Computed values

tetragonal Sc4MoN4 (P4/nmm); r²SCAN; formation energy -1.90 eV/atom
InGaO2 (P21/m); r²SCAN; density 6.41 g/cm³; energy above competing phases 29 meV/atom; cohesive energy 4.39 eV/atom; states at Fermi level 0.09 per eV per atom
orthorhombic TiTcO4 (P2_12_12); r2SCAN+U; largest atomic moment 1.52 μB; magnetisation 0.00 T; lead of parallel spins over the best other order -145 meV per magnetic atom
P2SeS4 (C2/c); r²SCAN; magnetic moment 0.00 μB/atom
orthorhombic MoFeBe (Imma); r²SCAN; magnetic moment 0.72 μB/atom
titanium(IV) oxide-II (Pbcn); r²SCAN; volume 10.2 Å³/atom [expt.: TiO2 (P42/mnm): volume 10.41 Å³/atom (diffraction)]
cubic Pb3InSe3Br (Pm-3m), (211) surface; r2SCAN+rVV10; surface energy 0.29 J/m2
hexagonal Nb4Fe2Ge (P6/mmm), double counting: fixed, bands: r2scan, kelvin: 600; r2SCAN+DMFT at 600 K with a fixed double counting, paramagnetic; paramagnet's gap by DMFT 0.0 eV; mass enhancement by DMFT 1.30; electronic heat capacity coefficient γ by DMFT, per formula unit 24.1 mJ/(mol K²); paramagnet's largest lasting local moment along one axis by DMFT 0.40 μB; largest instantaneous local moment along one axis by DMFT 1.84 μB
rhombohedral lithium antimony hexafluoride (R-3); diffusion Monte Carlo on cohesion (with LDA's fixed nodes, against r2SCAN+rVV10); correction by diffusion Monte Carlo to the cohesive energy -0.01 eV per atom
orthorhombic ordered Ta0.5Nb0.5SiN3 (Pbcn); r²SCAN; theoretical least direct gap 2.04 eV
tetragonal sodium metaantimonate (I4_1), (101) surface; r²SCAN; surface energy 0.48 J/m2
tetragonal LiNbFe2SiP (P4/nmm), double counting: fixed, bands: r2scan, kelvin: 600; r2SCAN+DMFT at 600 K with a fixed double counting, paramagnetic; paramagnet's gap by DMFT 0.0 eV
rhombohedral CsK3CdAsP (R3m), (10-11) surface; r²SCAN; surface energy 0.19 J/m2
orthorhombic PaTiN3 (Pnma); r²SCAN; density 9.04 g/cm³; energy above competing phases 41 meV/atom; cohesive energy 6.87 eV/atom
monoclinic Ba3V2O7 (P2_1/c); r²SCAN (remark: the magnetic order is undecided); largest atomic moment 0.70 μB; magnetisation 0.10 T; lead of parallel spins over the best other order 1 meV per magnetic atom
hexagonal CaCuBi (P6_3/mmc); r²SCAN; shear modulus 32 GPa; Young's modulus 79 GPa